Computed values

PBEsol run on Fe4CoPt5 [P4/mmm, No. 123], under uniaxial strain of -2.25% in the [100] direction (remark: doubtful) finished: strain energy = 9.032 meV per atom
HSE06@PBE run on CaCdPI [Pmm2, No. 25], under an applied pressure of 1 GPa finished: calculated band gap Eg = 1.96 eV
r2SCAN run on AlBN2 [Pmc21, No. 26], under uniaxial strain of +3% in the [100] direction (remark: doubtful) finished: hole effective mass (harmonic mean over directions) = 1.090 m_e
PBE run on Li2Mg4PtNi [R-3m, No. 166] finished: volume = 16.3 A^3/atom
RPBE run on RuCuAl [F-43m, No. 216], -1.5% (111) biaxial strain finished: volume = 15.4 A^3/atom
SCAN run on ZrN [P-6m2] (remark: doubtful) finished: mean magnitude of the group velocity on the Fermi surface = 3.230 10⁵ m/s
PBE run on YCI, nanosheet, +3% uniaxial strain along the shortest lattice vector finished: in-plane transverse strain = -0.481 %
r2SCAN run on hcp Sn [P63/mmc] finished: electronic density of states near the Fermi level (within about 0.4 eV) = 0.528 states/eV per atom
PBE+D3 run on InGa3N4 [Amm2] finished: volume = 12.8 A^3/atom
PBEsol run on Nb2CN [R-3m], -0.75% biaxial strain in the (0001) plane finished: lattice parameter a = 3.097 Å, lattice constant c = 61.65 Å, volumetric mass density = 8.241 g/cc, average nearest-neighbor distance ⟨dNN⟩ = 2.189 Å, smallest first-neighbour distance of carbon = 2.184 Å, first-shell C bond distance (max.) = 2.221 Å
WC run on ordered InSe0.5S0.5, nanosheet finished: hole effective mass (harmonic mean over directions) = 4.380 m_e
PET-OMAD-S (machine-learned potential) run on TaHfC2 [P-3m1, No. 164] finished: softest optical mode frequency at q = 0 (negative if unstable) = 85.68 1/cm
LDA run on ordered Sr0.5Ca0.5F2 [Imma, No. 74] finished: ΔE relative to the R-3m configuration = 0.431 meV per atom
rVV10 run on pyrite-type PdSe2 finished: volume = 21.2 A^3/atom; vs experiment: PdSe2 (Pbca): volume = 21.20 Å³/atom (diffraction)
GFN1-xTB (tight binding) run on TaW2MoS8 [P-6m2, No. 187] finished: calculated band gap Eg = 0.00 eV
LDA run on delta-ZrH2 [Fm-3m, No. 225] (remark: without LO-TO splitting) finished: highest Γ-point phonon frequency = 1258 1/cm
LAK run on ordered Si0.5Ge0.5 [R-3m, No. 166] finished: shear modulus (VRH average) = 64.70 GPa, E_Hill = 153.4 GPa, elastic constant C11 = 175.3 GPa, elastic constant C12 = 39.21 GPa, elastic constant C13 = 29.97 GPa
PBE run on Ti3CoPd2Ge3 [Amm2, No. 38], under uniaxial strain of +1% in the [100] direction finished: electronic density of states near the Fermi level (within about 0.2 eV) = 0.793 states/eV per atom, strain energy = 0.657 meV per atom, uniaxial stress (+ tensile, − compressive) = 1.081 GPa
PBE run on rhombohedral CsGeCl3 [R3m] finished: lattice parameter a = 7.742 Å, lattice constant c = 9.741 Å, volumetric mass density = 3.072 g/cc, average nearest-neighbor distance ⟨dNN⟩ = 2.703 Å; vs experiment: CsGeCl3 (hexagonal): density = 3.15 g/cm³ (298 K)
PET-OMat-S (machine-learned potential) run on FeTaO4 [P21/c, No. 14], under uniaxial strain of -1.2% in the [100] direction finished: volume = 11.5 A^3/atom
HSE06 run on spinel MgRh2O4 finished: calculated band gap Eg = 3.20 eV
vdW-DF-cx run on Ga2AlN3 [Cc], -2% biaxial strain in the (001) plane finished: hole effective mass (harmonic mean over directions) = 0.494 m_e
r2SCAN run on CoAuAl [P3m1] finished: calculated band gap Eg = 0.00 eV
PBEsol run on LiAsCr4O8 [I-4m2, No. 119] finished: lattice parameter a = 5.968 Å, lattice constant c = 8.170 Å, volumetric mass density = 4.770 g/cc, average nearest-neighbor distance ⟨dNN⟩ = 1.977 Å, smallest first-neighbour distance of lithium = 1.982 Å, first-shell Li bond distance (max.) = 1.982 Å